formula; symmetry; system; functional; remark; result; observed
tetragonal cesium superoxide; -; +1.2% biaxial strain parallel to (001); r2SCAN; -; calculated energy band gap 0.00 eV; -
MgCd5S3Te3; Cm; -; mTASK; -; calculated energy band gap 2.28 eV; -
Ti4Co8Sn3Si; R-3m; -; PBEsol; doubtful: the average over energy may be far from the value at the Fermi level itself, and can even change the other way; spin polarization near the Fermi level -7.75 %; -
Ga2BeTe4; I-4; -1% biaxial strain parallel to (001); PBEsol; -; calculated energy band gap 0.67 eV; -
Ga5Mn2; P4/mbm; under 6 GPa; PBEsol; -; "average DOS within approximately ±0.4 eV of the Fermi level 0.456 states/eV per atom; spin polarization near the Fermi level -21.93 %; maximum site-projected spin moment 1.945 μB"; Ga5Mn2 (P4/mbm) at ambient pressure: ordered moment 1.777 μB (for Mn, neutron diffraction)
Be2Cd3STe4; Cm; [010], [100] shear strain component = +3%; r2SCAN; -; "ΔE vs. the undeformed cell 1.277 meV atom⁻¹; shear stress component 0.494 GPa"; -
zirconium monosulfide; P63mc; -; r2SCAN; -; cell volume per atom 21.8 A^3/atom; ZrS (P4/nmm): volume 19.88 Å³/atom (diffraction)
C3H3ClN2O3; P21/m; -; r2SCAN+D3(BJ); -; CBM effective mass 4.16 mₑ; -
AgZrHf; I4mm; -; HSE06; doubtful: it includes the strain energy of another functional's geometry; formation energy from the elements -0.11 eV atom⁻¹; -
ZrHf3CN2; R3m; uniaxial strain ∥ [11-20]: +3%; r2SCAN; -; average DOS within approximately ±0.2 eV of the Fermi level 0.365 states/eV per atom; -
Sn12Cu2LaSr; I4/mmm; -; PBEsol; -; formation energy from the elements -0.15 eV atom⁻¹; -
SrSbS4; P-1; +3% biaxial strain parallel to (001); r2SCAN; doubtful; hole effective mass (harmonic mean over directions) 1.543 mₑ; -